Calculated properties

Q: What does PET-OMat-S (machine-learned potential) give for BiSrK (F$\bar{4}$3m)?
A: The volume is 46.0 Å³ per atom.

Q: What does BEEF-vdW give for BaNiSnGe2 (I4mm)?
A: The volume is 23.0 Å³ per atom.

Task: estimate the DFT-PBEsol result for AgIrTi$_4$ (P4/mmm) (external pressure of 4 GPa).
Answer: volume 15.5 Å³ per atom

Q: What does r2SCAN+SOC give for Si$_{11}$C (P3m1)?
A: The volume is 18.5 Å³ per atom.

Task: estimate the DFT-r2SCAN result for Zn$_2$MgSeTe$_2$ (P3m1).
Answer: volume 28.0 Å³ per atom

Task: estimate the DFT-r2SCAN result for ordered CdS$_{0.6}$Te$_{0.4}$ (I$\bar{4}$m2) ([001] axis strained uniaxially by -0.75%).
Answer: volume 29.0 Å³ per atom

Q: What does SevenNet-l3i5 (machine-learned potential) give for VAu5 (P2/m) (+0.75% biaxial strain in the (001) plane)?
A: The volume is 17.6 Å³ per atom.

Q: What does HISS give for ZnMgSr (P4/nmm)?
A: The volume is 29.0 Å³ per atom.

Q: What does DFT (LDA) give for ordered Ga$_{0.5}$Al$_{0.5}$Se$_{0.5}$S$_{0.5}$ (P3m1)?
A: The volume is 22.5 Å³ per atom.

Task: estimate the DFT-r2SCAN result for SnGeSe4 (C2).
Answer: volume 30.4 Å³ per atom

Task: estimate the DFT (LDA) result for In$_3$Sc (Fm$\bar{3}$m).
Answer: volume 22.6 Å³ per atom
As measured, In3Sc (Pm-3m) has a volume of 22.18 Å³/atom (diffraction).

Q: What does DFT-r2SCAN give for Ag$_2$GeS$_3$ (Cmc2$_1$)?
A: The volume is 22.4 Å³ per atom.
Experiment gives Ag2GeS3 (Cmc21) a volume of 22.06 Å³/atom (diffraction).

Task: estimate the DFT-r2SCAN result for Al$_2$SiS (I$\bar{4}$2d) ([100] axis strained uniaxially by +2%).
Answer: volume 21.7 Å³ per atom

Q: What does DFT-r2SCAN give for ordered In$_{0.5}$Ga$_{0.5}$P$_{0.5}$As$_{0.5}$ (P3m1) ((10$\bar{1}$0) plane strained biaxially by +0.8%)?
A: The volume is 24.5 Å³ per atom.

Q: What does DFT (LDA) give for GaZnMg (I4mm)?
A: The volume is 16.9 Å³ per atom.

Task: estimate the HISS result for ordered Sn$_{0.25}$Ge$_{0.625}$Si$_{0.125}$ (P3m1).
Answer: volume 24.9 Å³ per atom